When LaYO<sub>2</sub>H<sub>2</sub> (P4/nmm) is calculated with vdW-DF-cx, the mean electron mass is 0.79 electron masses. When Ba<sub>2</sub>ZrTiO<sub>6</sub> (P4/mmm) is calculated with PBEsol, the volume is 13.6 Å³ per atom. We ran PBE on an Au dopant on a Cd site in tetragonal ordered Cd0.5Mg0.5Cl2 (I-4, no. 82) (sublattice concentration 1/5) and found that its theoretical widest gap near the Fermi level is 1.857 eV and its theoretical gap between filled and empty levels is 0.394 eV. When Li<sub>5</sub>Al<sub>4</sub> (P-3m1) is calculated with PBEsol, the density of states within about 0.2 eV of the Fermi level is 0.145 states/eV per atom, the shear modulus (Hill average) is 40.20 GPa, the Young's modulus (Hill average) is 92.32 GPa, the elastic constant C11 is 121.5 GPa, the elastic constant C12 is 17.38 GPa and the elastic constant C13 is 3.19 GPa. We ran PBEsol on Sr<sub>2</sub>ZrTiO<sub>6</sub> (P4mm) and found that its volume is 13.1 Å³ per atom. When the (11-20) surface of PbSnSTe (R3m) (4.3 Å film) is calculated with PBEsol, the electron affinity is 3.51 eV. When a sheet of Hf<sub>3</sub>ZrS<sub>4</sub>Se<sub>4</sub> (Pm) (2L) is calculated with LDA, the electron affinity is 5.51 eV. When P substituting for S (next to 3 Be and 1 Zn) in BeZnS2 (P3m1) (under -3% of biaxial strain in the (0001) plane, 1 in 18) is calculated with PBE, the substitution energy is 2.50 eV. We ran LDA on CdZnS<sub>2</sub> (11-20) (P3m1) (t<sub>film</sub> = 3.9 Å) and found that its ionization potential is 6.35 eV. We ran PBEsol on a Sb-for-Ge substitution (site 1 of 2) in Ge<sub>5</sub>SiN<sub>8</sub> (I-4) (substituted fraction x = 1/10) (remark: doubtful) and found that its net spin moment of the cell is 0.411 μB and its largest spin moment on one atom is 0.078 μB. When a (111) film of Cu (about 10 Å thick, with Ni for the outermost Cu) is calculated with PBE, the density of states within about 0.2 eV of the Fermi level is 0.974 states/eV per atom. When a Rb-for-Ba substitution in BaPtSi<sub>3</sub> (I4mm) (substituted fraction x = 1/5) is calculated with LDA, the density of states within about 0.4 eV of the Fermi level is 0.334 states/eV per atom. When a neutral C vacancy (next to 6 Ta) in HfTa4C5 (C2/m) (30-atom cell) is calculated with PBEsol, the density of states within about 0.4 eV of the Fermi level is 0.296 states/eV per atom. We ran PBE on TiGeSi (100) (Fdd2) (t<sub>film</sub> = 6.2 Å) and found that its work function is 4.01 eV. When Al<sub>4</sub>PAs<sub>2</sub>Sb (P-42m) is calculated with r2SCAN, the hole mass (harmonic mean over directions) is 0.260 m_e, the shear modulus (Hill average) is 42.50 GPa, the Young's modulus (Hill average) is 106.7 GPa, the elastic constant C11 is 111.7 GPa, the elastic constant C12 is 52.90 GPa and the elastic constant C13 is 53.06 GPa. When Ga<sub>3</sub>ScAl<sub>2</sub>N<sub>6</sub> (10-10) (P31m) (t<sub>film</sub> = 4.8 Å) is calculated with PBEsol, the electron affinity is 4.04 eV. We ran PBE+D3 on a sheet of SnCuO2 (P4mm) (1 layer) (remark: doubtful) and found that its density of states within about 0.2 eV of the Fermi level is 0.240 states/eV per atom. When Ge4TeS3 (Pm-3m) is calculated with PBEsol (remark: doubtful: the cell and its end members may not have kept one structure), the energy of mixing from GeS and GeTe in the Fm-3m structure is 92.13 meV/atom. We ran HSE06@PBE on a sheet of BiSb<sub>3</sub>Te<sub>6</sub> and found that its theoretical band gap is 1.12 eV. When an Ag-for-Sn substitution in SnSb<sub>2</sub>S<sub>2</sub>Te<sub>2</sub> (R-3m) (dopant: Ag, 25%) is calculated with PBEsol, the density of states within about 0.4 eV of the Fermi level is 0.302 states/eV per atom. When a sheet of monoclinic InSe (C2/m) (1 layer) is calculated with PET-OMAD-S+D3(BJ) (machine-learned potential), the energy of formation is -0.21 eV per atom. We ran PBE on a neutral vacancy on the N sublattice in HfNbCN (P4/mmm) (32 atoms per supercell, pure elements as reference) and found that its defect formation energy is 2.91 eV. We ran PBEsol on RbTlGa<sub>2</sub>Se<sub>2</sub>Te<sub>2</sub> (F222) and found that its energy of mixing from TlGaSeTe and RbGaSeTe in the Fmmm structure is 2.802 meV/atom. We ran WC on a Si-for-In substitution (site 3 of 6) in In<sub>3</sub>As<sub>2</sub>Sb (Pm) (substituted fraction x = 1/12) (remark: doubtful: it includes the strain energy of another functional's geometry) and found that its substitution energy is 1.03 eV. When the (0001) surface of corundum-type In2O3 (R-3c) (9.7 Å film) is calculated with PBE, the ionization potential is 6.53 eV. Experiment gives In2O3 (Ia-3) an ionisation energy of 8.15 eV. We ran SevenNet-l3i5 (machine-learned potential) on a neutral vacancy on the Ti sublattice in TiTaNbC<sub>3</sub> (P3m1) (24 atoms per supercell, pure elements as reference) and found that its defect formation energy is 6.35 eV. When CdHgPCl (R3m) is calculated with PET-MAD-S 1.6+D3(BJ) (machine-learned potential), the shear modulus (Hill average) is 9.99 GPa, the Young's modulus (Hill average) is 27.37 GPa, the elastic constant C11 is 83.89 GPa, the elastic constant C12 is 49.69 GPa, the elastic constant C13 is 13.21 GPa and the elastic constant C33 is 39.01 GPa. We ran PBEsol on a neutral Sb vacancy in rhombohedral Sb (R-3m) (32-atom cell) and found that its mean outward shift of the defect site's first shell of neighbours is -0.051 Å and its largest shift of a host atom is 0.190 Å. When A15 Nb<sub>3</sub>Au is calculated with rev-vdW-DF2, the theoretical band gap is 0.00 eV. Experimentally, Nb3Au (Pm-3n) has a band gap of 0 eV (a metal, no gap). When neutral antisite Nb on the Ta sublattice in TaNb<sub>2</sub>N<sub>3</sub> (P-62m) (36-site supercell) is calculated with PBEsol, the density of states within about 0.4 eV of the Fermi level is 0.105 states/eV per atom. We ran PBEsol on Fe<sub>4</sub>CoPt<sub>5</sub> (P4/mmm) and found that its net moment is 1.51 μB per atom. When an In-for-Zn substitution in CdZnSe<sub>2</sub> (R3m) (substituted fraction x = 1/7) is calculated with PBE, the lattice constant a is 4.257 Å, the lattice constant c is 20.84 Å, the mean distance from the doped site to its 4 nearest neighbours is 2.745 Å and the change in volume per atom is 3.027 %.